First-principles data

formula  space group  system  theory  remark  result  experiment
barium tritelluride (BaTe3)  No. 113  (1 0 0) surface plane, 15.8 Å slab  DFT (PBEsol)  -  mean distance to the nearest neighbour 3.122 Å; distance between the film's outermost nuclei 15.12 Å; shortest distance between two atoms 2.966 Å  -
Y2Si3N4O3  P-421m  (100) surface, 3.8 Å film  DFT (PBEsol)  doubtful: it includes the strain energy of another functional's geometry  surface energy 1.76 J/m²  -
cubic titanium disulfide  -  (0 0 1) surface plane, 12.0 Å slab  DFT (PBE)  -  surface energy 0.36 J/m²  -
Al4PdZn  No. 97  -  DFT (PBE)  -  computed band gap 0.00 eV  -
ordered W0.5Mo0.5  No. 65  (1 0 0) surface plane, 6.3 Å slab  rVV10  -  density of states within about 0.2 eV of the Fermi level 1.287 states/eV per atom  -
BiBrCdO2  No. 11  -  DFT (PBEsol)  -  volume 19.9 Å³ per atom  -
WMoSe4  P-6m2  Cl substituting for Se (next to 3 Mo), under -1.6% of biaxial strain in the (0001) plane, 1 in 16  DFT-LDA  doubtful: it includes the strain energy of another functional's geometry  substitution energy 0.20 eV  -
L10 iron platinum  No. 123  (1 1 0) surface plane, 3.8 Å slab  WC  -  net moment 1.78 μB per atom  -
ordered Mg0.8Zn0.2O  No. 71  (0 1 0) surface plane, 8.4 Å slab  HSE06@PBE  -  electron affinity 1.84 eV  -
Mo2SSe2Te  -  tantalum at the molybdenum position (next to 2 Mo, 2 S, 3 Se and 1 Te) in a sheet, 1 out of 12  optB88-vdW  doubtful: it includes the strain energy of another functional's geometry  substitution energy -0.75 eV  -
Ga3PtY  No. 119  neutral platinum vacancy defect, 25-atom supercell  DFT (r2SCAN)  -  density of states within about 0.4 eV of the Fermi level 0.363 states/eV per atom  -
SrCaPCl  P4/mmm  (110) surface, 6.1 Å film  PBEsol+D3(BJ)  doubtful: it includes the strain energy of another functional's geometry  surface energy 0.55 J/m²  -
wurtzite gallium phosphide  -  -  PBE0@PBE  -  computed widest gap near the Fermi level 2.809 eV; computed gap between filled and empty levels 2.809 eV  GaP (P63mc): band gap = 2.19 eV (nanostructure, film, 10 K, photoluminescence excitation)
LiNa2  No. 164  -  PET-MAD-S 1.6 (machine-learned potential)  -  energy of mixing from Li and Na in the Im-3m structure 37.73 meV/atom  -
CdHg2Zn3Se6  Cm  -  MACE-MPA-0 (machine-learned potential)  -  bulk modulus 46 GPa  -
Hf2TiY2Zr3  No. 42  -  PET-OMat-S (machine-learned potential)  -  bulk modulus 73 GPa  -
ordered Sn0.1Si0.4Ge0.5  No. 119  aluminum at the silicon position (site 1 of 2), Al doping level: 25%  DFT-LDA  -  computed gap between filled and empty levels 0.000 eV  -
Au3CuSn4  No. 12  -  PET-OMAD-S (machine-learned potential)  -  shear modulus (Hill average) 25.24 GPa; Young's modulus (Hill average) 68.90 GPa  -
fluorite-type Al2Cu  -  neutral copper vacancy defect, 24-atom supercell  DFT (r2SCAN)  -  mean outward shift of the defect site's first shell of neighbours -0.014 Å; largest shift of a host atom 0.014 Å  -
ordered KCl0.5I0.5  No. 166  (11-20) surface plane, 6.8 Å slab  WC  -  surface energy 0.25 J/m²  -
ordered LiBr0.5I0.5  No. 156  neutral bromine vacancy defect, 36-atom supercell  DFT (PBEsol)  -  net spin moment of the cell 1 μB; largest spin moment on one atom 0.029 μB  -
K4P3  No. 63  -  DFT (PBE)  -  density 1.909 g/cm³; mean distance to the nearest neighbour 2.851 Å; lattice constant a 5.003 Å; lattice constant b 11.47 Å; lattice constant c 15.11 Å; mean distance from P to its nearest neighbour 2.193 Å  a = 5.049, b = 11.197, c = 14.788 Å (diffraction, on the paper's own axes)
Si6Ta2Ti  No. 21  (0 0 1) surface plane, 19.8 Å slab  DFT (PBE)  -  surface energy 2.39 J/m²  -
4H-CdI2  P63mc  sheet, 2 layers  r²SCAN+D4  -  computed smallest direct gap 2.971 eV  CdI2 (P63mc): smallest direct gap = 3.8 eV (at an unstated temperature, by optical reflectivity, on a single crystal)
Co3Cr3Ir2  No. 187  molybdenum at the cobalt position, 1 out of 9  DFT (PBE)  doubtful: it includes the strain energy of another functional's geometry  substitution energy 0.07 eV  -
Ag3Sn2Zr3  No. 99  aluminum at the tin position (next to 8 Ag and 4 Zr), Al doping level: 25%  DFT (PBE)  -  density of states within about 0.4 eV of the Fermi level 0.482 states/eV per atom  -
Ta  Im-3m  (110) surface, 7.0 Å film  DFT (PBE)  -  work function 4.33 eV  work function = 4.8 eV (bcc, (110) face)
strontium hexaboride (SrB6)  No. 221  (1 1 0) surface plane, 5.9 Å slab  DFT (PBEsol)  -  mean distance to the nearest neighbour 1.852 Å; distance between the film's outermost nuclei 4.634 Å; shortest distance between two atoms 1.631 Å  -
chromium tetraboride (CrB4)  No. 71  -  BLYP  doubtful: it includes the strain energy of another functional's geometry  energy of formation -0.20 eV per atom  -
CdO3Zn2  No. 156  gallium at the zinc position (site 1 of 2), 1 out of 8  DFT (r2SCAN)  -  computed widest gap near the Fermi level 0.372 eV; computed gap between filled and empty levels 0.000 eV  -
InGa2SbAs2  P3m1  -  MACE-MPA-0 (machine-learned potential)  -  volume 27.7 Å³ per atom  -
Ba2CaGe4O12Pb  No. 139  -  DFT (r2SCAN)  doubtful: it includes the strain energy of another functional's geometry  energy of mixing from BaCaGe2O6 and BaPbGe2O6 in the P4/mmm structure 2.001 meV/atom  -